{"compound": "InTe", "system": "sheet, two layers, turned 180°, Te over Te", "method": "PBE+D3", "calculated minimum vertical band gap [eV]": 1.270}
{"compound": "ferroelectric LiTaO₃", "measured": "volume 10.57 Å³/atom (293 K, diffraction)", "method": "SevenNet-0 (machine-learned potential)", "mean atomic volume [Å3/atom]": 10.9}
{"compound": "Cd₂SeSO₈", "space_group": "No. 12", "system": "superlattice with 2/2 periodicity", "method": "MACE-MPA-0 (machine-learned potential)", "formation enthalpy [eV atom⁻¹]": -1.29}
{"compound": "PtRuNi₂Ge₄", "space_group": "No. 6", "method": "r²SCAN", "remark": "doubtful: it includes the strain energy of another functional's geometry", "formation enthalpy [eV atom⁻¹]": -0.32}
{"compound": "FeB-type TiSi", "method": "WC", "remark": "doubtful: the average over energy may be far from the value at the Fermi level itself, and can even change the other way", "density of states within about 0.4 eV of the Fermi energy [states/eV per atom]": 0.403}
{"compound": "SnSSe", "system": "sheet, two layers, parallel, Se over S", "method": "LDA", "remark": "doubtful", "valence band maximum below the vacuum level [eV]": 6.43}
{"compound": "CoPtNi", "space_group": "No. 44", "method": "GGA-PBEsol", "degree of spin polarisation around EF [%]": -53.10, "largest local magnetic moment (spin contribution) [μB]": 1.826}
{"compound": "Zr₂CS MAX phase", "space_group": "No. 194", "method": "MACE-MPA-0 (machine-learned potential)", "formation enthalpy [eV atom⁻¹]": -1.38}
{"compound": "HfTiN2", "space_group": "P-3m1", "method": "PET-OMat-S (machine-learned potential)", "mean atomic volume [Å3/atom]": 11.2}
{"compound": "InGaNAs", "space_group": "No. 25", "method": "GGA-PBE", "formation enthalpy [eV atom⁻¹]": 0.01}
{"compound": "Ga₆As₄BiSb", "space_group": "No. 115", "system": "superlattice with 1/1 periodicity", "method": "GGA-PBEsol", "formation enthalpy [eV atom⁻¹]": -0.19}
{"compound": "KLaRu₂O₆", "space_group": "No. 123", "method": "GGA-PBEsol", "remark": "doubtful", "largest local magnetic moment (spin contribution) [μB]": 0.189}
{"compound": "LaNi₂Ge₂", "space_group": "No. 139", "method": "vdW-DF-C09", "density of states within about 0.4 eV of the Fermi energy [states/eV per atom]": 0.761}
{"compound": "SbBiSeTe₂", "system": "two-dimensional crystal", "method": "PBE+D3", "formation enthalpy [eV atom⁻¹]": -0.17}
{"compound": "MnNi6Co", "space_group": "Amm2", "method": "GGA-PBEsol", "density of states within about 0.4 eV of the Fermi energy [states/eV per atom]": 1.349, "degree of spin polarisation around EF [%]": -36.88, "largest local magnetic moment (spin contribution) [μB]": 2.958}
{"compound": "In₂MgZnSi₂N₆", "space_group": "No. 1", "system": "superlattice with 1/1 periodicity", "method": "PET-OMat-S+D3(BJ) (machine-learned potential)", "bulk modulus [GPa]": 161}
{"compound": "AgCuAl", "space_group": "I4mm", "method": "LDA", "density of states within about 0.4 eV of the Fermi energy [states/eV per atom]": 0.241}
{"compound": "WSSe", "system": "two-dimensional crystal, parallel bilayer, S-on-Se stacking", "method": "LAK", "remark": "doubtful", "valence band maximum below the vacuum level [eV]": 4.41}
{"compound": "Sb₂SeTe₂", "system": "two-dimensional crystal, two monolayers stacked with a 180° twist, selenium above deeper-lying tellurium", "method": "HSE06@PBE", "remark": "doubtful", "electron affinity (EA) [eV]": 3.82}
{"compound": "CsSnBrI₂ perovskite", "space_group": "No. 123", "method": "GGA-PBEsol", "mean atomic volume [Å3/atom]": 43.9}
{"compound": "AgAu", "space_group": "No. 129", "system": "superlattice with 4/4 periodicity", "method": "GGA-PBEsol", "remark": "doubtful: the k-mesh, or the interpolation on it, may be too coarse", "density of states within about 0.4 eV of the Fermi energy [states/eV per atom]": 0.287}
{"compound": "NbMoSe2S2", "space_group": "Pm", "system": "2 + 2 superlattice", "method": "r2SCAN+D3(BJ)", "formation enthalpy [eV atom⁻¹]": -1.00}
{"compound": "GaScAs2", "space_group": "R3m", "method": "PET-OMAD-S+D3(BJ) (machine-learned potential)", "mean atomic volume [Å3/atom]": 24.4}
{"compound": "ordered In₀.₅Ga₀.₅N", "space_group": "No. 156", "method": "GGA-PBEsol", "cell parameter a [Å]": 3.351, "lattice constant c [Å]": 5.493, "mass density [g/cc]": 6.609, "mean nearest-neighbour (NN) spacing [Å]": 1.993, "average distance from Ga to its 4 nearest neighbors [Å]": 1.998}
{"compound": "Y₂In", "space_group": "No. 194", "method": "vdW-DF2", "calculated E_gap [eV]": 0.00}
{"compound": "ZrNbHfCN₂", "space_group": "No. 123", "system": "superlattice with 1/1 periodicity", "method": "GGA-PBE", "mass density [g/cc]": 9.443, "mean nearest-neighbour (NN) spacing [Å]": 2.240, "cell parameter a [Å]": 3.221, "lattice constant c [Å]": 13.65, "average distance from Nb to its 6 nearest neighbors [Å]": 2.269, "average distance from Zr to its 6 nearest neighbors [Å]": 2.282}
{"compound": "ordered InSe₀.₅S₀.₅", "system": "two-dimensional crystal, parallel bilayer, Se-on-S stacking", "method": "r2SCAN+rVV10", "remark": "doubtful", "valence band maximum below the vacuum level [eV]": 6.41}
{"compound": "YCu2SiGe", "space_group": "I4mm", "method": "SevenNet-l3i5 (machine-learned potential)", "C44 [GPa]": 52.61, "highest Γ-point phonon frequency of the simulation cell [1/cm]": 359.9, "νH": 0.308, "polycrystalline longitudinal sound velocity [km/s]": 5.121, "polycrystalline shear wave velocity [km/s]": 2.698, "elastic-constant Debye temperature TD [K]": 353.5}
{"compound": "In₃AlAs₂P₂", "space_group": "No. 25", "system": "superlattice with 2/2 periodicity", "method": "HSE06+D3(BJ)-ATM", "calculated E_gap [eV]": 1.13}
{"compound": "NbSe₂", "system": "two-dimensional crystal, bilayer, 0° twist, Se atop Se", "method": "SCAN", "WF [eV]": 5.67}
{"compound": "Ge₂SnSiO₈", "space_group": "No. 1", "system": "superlattice with 2/2 periodicity", "method": "MACE-MPA-0 (machine-learned potential)", "formation enthalpy [eV atom⁻¹]": -2.01}
{"compound": "Ta₄MoWCo₂", "space_group": "No. 123", "system": "superlattice with 1/1 periodicity", "method": "EAM (force field)", "bulk modulus [GPa]": 166}